First-principles data

Crystal & Symmetry & System & Theory & Remark & Result & measured \\
\hline
KF & Fm-3m & (001) surface, 16.3 Å film & DFT-PBE & - & theoretical E$_{gap}$ 5.18 eV & bulk KF (Fm-3m): band gap 10.9 eV \\
VCo$_4$Ni$_3$Si$_4$ & Pm & neutral Si-on-Ni antisite defect (Si$_\text{Ni}$) (site 3 of 3), 24-atom cell, from the pure elements & DFT-r2SCAN & - & energy of formation 0.47 eV & - \\
InGaSe2 & P3m1 & sheet, 1 layer & optB86b-vdW & doubtful & electron affinity χ 4.61 eV & - \\
Ta2WMo2 & Fmmm & (010) surface, 6.8 Å film & DFT-PBEsol & - & average nearest-neighbor distance ⟨d$_{NN}$⟩ 2.713 Å; slab thickness d between the centres of the outermost atoms 4.644 Å; minimum nearest-neighbour distance 2.673 Å & - \\
RhCuAl$_4$ & I422 & - & PET-OMAD-S (machine-learned potential) & - & formation energy from the elements -0.45 eV atom⁻¹ & - \\
Ge$_2$SiN$_4$ & P2$_1$/m & substitutional C on the N site (C$_\text{N}$) (site 3 of 4), 1 in 16 & PBE+D3(BJ) & - & total spin magnetic moment of the cell 0.999 Bohr magnetons; maximum spin magnetic moment on a single atom 0.372 Bohr magnetons & - \\
Si2GeN4 & P21/m & (010) surface, 7.5 Å film & MACE-MPA-0 (machine-learned potential) & - & γ$_{surf}$ 2.29 J m-2 & - \\
OsSbSe (1 0 0) surface & P2$_1$/c & 11.7 Å film & DFT (LDA) & doubtful: it includes the strain energy of another functional's geometry & γ$_{surf}$ 1.44 J m-2 & - \\
Hf3Sn3N8 & R-3m & - & DFT-PBEsol & - & V/N 13.1 Å³ per atom & - \\
Ge3F8 & P21/c & P substituting for Ge (6-fold site), 8.33% P & r²SCAN+rVV10 & - & a-axis length 4.848 Å; b lattice parameter 5.029 Å; c 12.64 Å; average bond length at the dopant site (6 nearest neighbors) 1.620 Å; relative change in mean atomic volume 1.428 % & - \\
LaRu$_2$Al$_2$B & P4/mmm & - & LAK & - & electronic density of states near the Fermi level (within about 0.4 eV) 0.368 states/eV per atom & - \\
NiCrO$_4$ & Cmcm & substitutional Nb on the Cr site (Nb$_\text{Cr}$), 25% Nb & WC & - & total spin magnetic moment of the cell 7 Bohr magnetons; maximum spin magnetic moment on a single atom 1.305 Bohr magnetons & - \\